DFT results

Q: What does HSE06@PBE give for BeZnS2 [R3m] (+1% uniaxial strain along [0001])?
A: The calculated smallest direct gap is 4.449 eV.

As measured, unstrained GaP (F-43m) has a smallest direct gap of 2.9 eV.
Task: estimate the HSE06@PBE result for cubic gallium phosphide (-1.6% biaxial strain in the (001) plane).
Answer: calculated smallest direct gap 2.879 eV

Q: What does HSE06@PBE give for GaAlN₂ [P3m1]?
A: The calculated smallest direct gap is 4.212 eV.

Q: What does PBE+D3(BJ) give for AlB₂N₃ [I4̄m2] (-0.8% biaxial strain in the (001) plane)?
A: The calculated smallest direct gap is 3.655 eV.

In the lab, unstrained GeO2 (rutile, P42/mnm) shows a band gap of 4.68 eV (10 K, optical absorption).
Task: estimate the GW (G0W0 from PBEsol) result for rutile germanium dioxide (+1% biaxial strain in the (001) plane).
Answer: calculated smallest direct gap 3.526 eV

Q: What does PBE0 give for LiScS₂ [R3̄m] (+0.75% uniaxial strain along [1-100])?
A: The calculated smallest direct gap is 4.332 eV.

Task: estimate the HSE06@PBE result for HfSnTe₄ [I4̄].
Answer: calculated smallest direct gap 1.060 eV

Task: estimate the HSE06@PBE result for AlBAs₂ [R3m].
Answer: calculated smallest direct gap 1.317 eV